Crystal, Space group, System, Method, Remark, Calculated band gap [eV], expt.
Al3 Ge1 La1, "I4mm, no. 107", -, PBEsol+D3(BJ), -, 0.00, -
Hg2 Mg3 Te6 Zn1, "P3m1, no. 156", -, vdW-DF2, -, 0.00, -
Hf3 S1, "R-3c, no. 167", in the Ti3S lattice, HSE, -, 0.00, -
Cu1 Ga1 Ni2, "I-4m2, no. 119", -, HSE, -, 0.00, -
Al4 Cu1 Hg1, "P4/mmm, no. 123", -, r²SCAN, -, 0.00, -
Ti2SiGeO8, I-4m2, on the lattice of Sn2SiGeO8, r²SCAN+D3(BJ)-ATM, -, 2.65, -
Ag2 Fe1 S4 Sn1, "Fmm2, no. 42", -, AM05+U, -, 0.46, -
Hf1 N2 Zn1, "I-42d, no. 122", -, AM05, -, 2.13, -
cadmium tin arsenide, "P-4m2, no. 115", ε_biax = +1.2% in the (001) plane, HSE, -, 0.00, unstrained CdSnAs2 (I-42d): band gap 0.26 eV
MgZn2CdTe2Se2, Pm, -, GW (G₀W₀@HSE06), -, 1.94, -
Al2 In2 N1 P3, "Pmm2, no. 25", +3% [010] uniaxial strain, WC, -, 0.15, -
Ba1 Ni1 Sb2 V1, "I-4m2, no. 119", -, r²SCAN, -, 0.00, -
Si1 Ta1, "Pnma, no. 62", +0.5% [001] uniaxial strain, r²SCAN, -, 0.00, -
S1 Te1 Zn2, "R3m, no. 160", ε_biax = +1% in the (10-10) plane, r²SCAN-L, -, 0.53, unstrained ZnS0.5Te0.5 (alloy): band gap 2.36 eV
alpha-cristobalite silica, -, ε_biax = -1% in the (100) plane, HSE, -, 7.46, "unstrained SiO2 (quartz, P3121): band gap 9.0 eV (approximate)"
BaWSe4, I41/a, -, B3LYP, -, 2.04, -
AgAl5, Pmmm, -, HSE, -, 0.00, -
ScIrCoGa, F-43m, -, BEEF-vdW, -, 0.00, -
Mg2 Se1 Te1, "R-3m, no. 166", +0.5% [1-100] uniaxial strain, HSE, -, 1.13, -
cubic nitrogen dioxide, "Im-3, no. 204", -, HSE06+D3(BJ), -, 4.60, -
Al1 Ga1 N4 Sc2, "P2/m, no. 10", +2% [100] uniaxial strain, GW (G₀W₀@r²SCAN), "doubtful: the step to a band edge, which was taken from another method's bands, may not hold here", 2.47, -
Cl3 Cs1, "R-3m, no. 166", -, HSE, -, 4.12, -
SrCaAu2P2, P-3m1, -, M05-2X, -, 2.09, -
TiRu2AgAl2, Cmmm, -, HSE, -, 0.00, -
Rb2SnH6, P-3m1, -, OFR2, -, 1.42, -
CdZnPbO4, Imma, -, HSE, -, 1.21, -
O6 Ti1 V3, "R3, no. 146", -, HISS, -, 2.07, -
MgMoSe4, C2/c, "+3% biaxial strain in the (010) plane, other dimensions held", HSE, -, 0.48, -
Al1 As2 Ga2 Sb1, "C222, no. 21", -, HSE, -, 0.00, -
Ca1 Cl2 N2, "C2/m, no. 12", ε_biax = +1.6% in the (001) plane, GW (G₀W₀@PBEsol), -, 9.40, -
S4 Sc4 Se1 Te1, "Imm2, no. 44", -, HISS, -, 2.82, -
Sr4SeTeS2, Cmmm, -, HSE, -, 2.84, -